Simulation summary

* ZrPdAuIn [F-43m], -1% biaxial strain in the (111) plane: MACE-MPA-0 (machine-learned potential) total energy per atom referenced to zero strain 2.392 meV per atom, direction-averaged in-plane stress σ$_{ip}$ (positive for tension) -2.040 GPa
* PtPdSi$_2$ [P2$_1$/m], (010) in-plane biaxial strain of +2.4%: r²SCAN (remark: doubtful) total energy per atom referenced to zero strain 11.33 meV per atom
* CaCoRuGe2 [C2]: r²SCAN D$_{calc}$ 6.715 g/cc, nearest-neighbor distance averaged over all atoms 2.506 angstrom, lattice parameter a 5.806 angstrom, unit-cell parameter b 17.36 angstrom, length of lattice vector c 5.852 angstrom, β (conventional cell) 119.7 deg
* TiMnTe$_4$ [P$\bar{3}$m1]: LDA (VWN) magnetic moment 0.43 μB per atom
* Ta2W2Ru [I4/mmm]: HSE calculated band gap 0.00 eV
* C48H26N20 [P-1], at 1.5 GPa: r²SCAN+D3(BJ) cell volume per atom 9.7 A^3/atom; vs lab value: C48H26N20 (P-1) at ambient pressure: volume 10.90 Å³/atom (200 K, diffraction)
* Ga2AsP [Pmc21]: r²SCAN bulk modulus 80 GPa
* Pd3Zn2In [P4/mmm], -3.6% uniaxial strain along [100], other dimensions held: r²SCAN-L electronic density of states near the Fermi level (within about 0.2 eV) 0.330 states/eV per atom
* Zn$_2$AlPN$_4$ [I$\bar{4}$]: GGA-PBEsol (remark: without LO-TO splitting) highest phonon wavenumber at q = 0 (without LO–TO splitting) 880 cm-1
* Al5NAs2Sb2 [Cm], at 0.5 GPa: r²SCAN cell volume per atom 22.8 A^3/atom
* LaHBrI [P$\bar{3}$m1]: GW (G₀W₀@HSE06) calculated E$_g$^dir 5.415 eV
* TaMoN2 [Pmm2], Pmm2 order with 17% unlike pairs: LDA calculated band gap 0.00 eV
* Rb$_2$PbBr$_2$I$_2$ [I4/mmm]: AM05 (remark: doubtful: it includes the strain energy of another functional's geometry) ΔE$_f$ -1.32 eV/atom
* In$_3$Ga$_3$N$_2$As$_4$ [P3m1]: r²SCAN ΔE$_f$ -0.22 eV/atom
* COTe [R3m], +2% [11$\bar{2}$0] uniaxial strain: optB88-vdW total energy per atom referenced to zero strain 0.021 meV per atom, uniaxial stress (+ tensile, − compressive) 0.183 GPa
* Sn [Cmcm], (001) in-plane biaxial strain of +3%: r²SCAN (remark: doubtful: the gap is so narrow that the bands may be crossed or inverted) calculated band gap 0.06 eV; vs lab value: unstrained Sn (α, Fd-3m): band gap 0.0 eV (300 K)
* MgFe$_2$Pd$_9$ [P4/mmm]: N12 calculated band gap 0.00 eV
* Ge$_3$SnSe$_2$Te$_2$ [P4mm]: HSE lattice parameter a 4.175 angstrom, length of lattice vector c 12.04 angstrom, D$_{calc}$ 5.933 g/cc, nearest-neighbor distance averaged over all atoms 2.715 angstrom, shortest Sn–neighbor distance in the first coordination shell 2.965 angstrom, largest Sn–ligand distance in the first coordination shell 3.146 angstrom
* KMnCl3 [Pm-3m]: r²SCAN hole conductivity effective mass (directional harmonic mean) 1.252 m₀, largest atomic spin magnetic moment 4.484 μB; vs lab value: KMnCl3 (orthorhombic, Pnma): ordered moment 3.78 μB (for Mn, 1.4 K)
* InGa$_5$AsSb$_5$ [P3m1], [0001] axis strained by +2.4%, remaining dimensions unchanged: PET-OMat-S (machine-learned potential) total energy per atom referenced to zero strain 4.844 meV per atom, uniaxial stress (+ tensile, − compressive) 2.080 GPa
* Y$_5$P$_4$S [Immm]: PET-OMat-S (machine-learned potential) VRH shear modulus G 57.06 GPa, E$_{VRH}$ 139.6 GPa, Poisson's ratio from the Hill-averaged bulk and shear moduli 0.223, polycrystalline P-wave velocity 6.009 km/s, polycrystalline transverse sound velocity 3.587 km/s, θ$_D$ from the mean sound velocity 418.8 K
* Si [C2/m]: rSCAN calculated band gap 0.35 eV; vs lab value: Si (α): band gap 1.1 eV
* CoAgAl$_6$ [R3m]: GGA-PBEsol cell volume per atom 15.3 A^3/atom
* CrHfCN [Fdd2]: HSE electronic density of states near the Fermi level (within about 0.4 eV) 0.097 states/eV per atom, spin polarisation of the electronic states near the Fermi level 31.68 %, largest atomic spin magnetic moment 2.610 μB